Simulation summary

| formula | symmetry | case | method | remark | result | lab value |
|---|---|---|---|---|---|---|
| ZrNi2Al5 | I4/mmm | - | SG4 | - | DOS near E_F (about ±0.2 eV) 0.309 states/eV per atom | - |
| NbWMoSe6 | Cm | -3% biaxial (010) strain at constant perpendicular cell length | GFN1-xTB (tight binding) | - | DOS near E_F (about ±0.2 eV) 0.776 states/eV per atom | - |
| ordered LaAu2ZnAl0.5Ga0.5 | C222 | +3.6% [100]/[010] shear strain | PBEsol | doubtful: the k-mesh, or the interpolation on it, may be too coarse | DOS near E_F (about ±0.2 eV) 0.635 states/eV per atom | - |
| B2 FeAl | - | +4.5% [001]/[110] shear strain | MN15-L | - | DOS near E_F (about ±0.2 eV) 1.095 states/eV per atom; average Fermi velocity 3.308 10⁵ m/s; spin polarization ratio near the Fermi energy -77.27 %; maximum site-projected spin moment 2.415 μ_B | unstrained FeAl (Pm-3m): ordered moment 0 μB (for Fe) |
| Nb2VN3 | R32 | +0.8% axial strain in the [1-100] direction | MS2 | - | DOS near E_F (about ±0.2 eV) 0.106 states/eV per atom | - |
| Fe7Sn | I4/mmm | - | r2SCAN | - | DOS near E_F (about ±0.2 eV) 0.507 states/eV per atom; spin polarization ratio near the Fermi energy -34.39 %; maximum site-projected spin moment 2.766 μ_B | - |
| Sc2TiPd | P4/mmm | - | PBEsol | - | DOS near E_F (about ±0.2 eV) 1.193 states/eV per atom; average Fermi velocity 2.572 10⁵ m/s; G_Hill 43.91 GPa; Young's modulus (Voigt–Reuss–Hill average) 114.5 GPa; second-order elastic constant C11 155.7 GPa; second-order elastic constant C12 66.45 GPa | - |
| InPtAu6 | I4/mmm | - | HSE06 | - | DOS near E_F (about ±0.2 eV) 0.261 states/eV per atom | - |